1. Sc2InAl2GaN6 (space group Pm): r2SCAN computed band gap 2.08 eV
2. ordered Cs0.5Rb0.5H2N (space group Pm), under biaxial strain of +3% in the (001) plane: PET-MAD-S 1.6+D3(BJ) (machine-learned potential) volume 16.6 Å³/atom
3. ordered InP0.5As0.5 (space group P3m1), under biaxial strain of +2.4% in the (0001) plane: HSEsol computed band gap 0.59 eV
4. Na2CaHfTe4 (space group P2/m), under biaxial strain of -2.4% in the (001) plane: PBEsol lowest optical phonon at the zone centre (negative if imaginary) 47.85 cm⁻¹
5. rhombohedral Al4C3, under biaxial strain of -0.75% in the (11-20) plane: DD-r2SCANH computed band gap 2.31 eV; vs lab value: unstrained Al4C3 (R-3m): band gap = 3.0 eV (approximate value)
6. MgAl2SnO6 (space group P-3m1): SOGGA11 (remark: doubtful: it includes the strain energy of another functional's geometry) energy of formation -2.10 eV/atom
7. Ta4N3 (space group I4/mmm): GAM volume 11.9 Å³/atom
8. BaSnN2 (space group P4/nmm): HISS volume 17.4 Å³/atom
9. BeCu2I4 (space group I-42m): PBEsol (remark: without LO-TO splitting) top optical phonon 433 cm-1
10. Na2AsPS4 (space group P1), [001] axis strained uniaxially by +1%: PBEsol computed band gap 1.41 eV
11. Cs2Cd2SSe2 (space group C2/m), under biaxial strain of +2% in the (100) plane: PBEsol (remark: without LO-TO splitting) top optical phonon 332 cm-1
12. ordered Sr0.5Ca0.5TiO3 (space group Imm2): PET-OMAD-S (machine-learned potential) volume 11.4 Å³/atom
13. β-Si3N4 (space group P63/m): LDA energy of formation -1.47 eV/atom; vs lab value: formation enthalpy = -828 kJ/mol (powder, 298.15 K, fluorine combustion calorimetry)
14. ordered SrS0.25Se0.75 (space group Pmmm), lattice parameters set to Ba4SSe3 values: r2SCAN+SOC computed band gap 2.85 eV
15. CuAg2C3N3SeS2 (space group Cm): PBEsol computed band gap 1.92 eV
16. AlB2-type MnB2 (space group P6/mmm): r2SCAN energy of formation -0.35 eV/atom; vs lab value: formation enthalpy = -94.1 kJ/mol (hexagonal, 298.15 K)
17. YRhZn (space group Cmcm): HSE06 density of states within about 0.2 eV of the Fermi level 0.442 states/eV per atom
18. Sn2PbGeSe2Te2 (space group Pm), -0.8% biaxial strain in the (001) plane: rVV10 computed smallest direct gap 0.376 eV
19. Sn3InO (space group Pm-3m): HSE06 density of states within about 0.2 eV of the Fermi level 0.377 states/eV per atom
20. BaCo2Si2 (space group I4/mmm): HSE06 bulk modulus 78 GPa
21. MnCu (space group P4/mmm): r2SCAN+rVV10 net moment 0.00 μB/atom
22. W2Cr3Si (space group Amm2): r2SCAN computed band gap 0.00 eV
23. MgTe (space group F-43m), +2% uniaxial strain along [110], other dimensions held: r2SCAN energy relative to the unstrained cell 2.457 meV/atom, uniaxial stress, positive in tension 1.160 GPa
24. Y2TiAlC (space group P4/mmm): PBEsol density of states within about 0.4 eV of the Fermi level 0.769 states/eV per atom, shear modulus (Hill average) 74.22 GPa, Young's modulus (Hill average) 179.0 GPa, highest zone-centre vibration of the computed cell 519.3 cm⁻¹, Poisson's ratio (Hill average) 0.206, longitudinal speed of sound in a polycrystal 6.687 km/s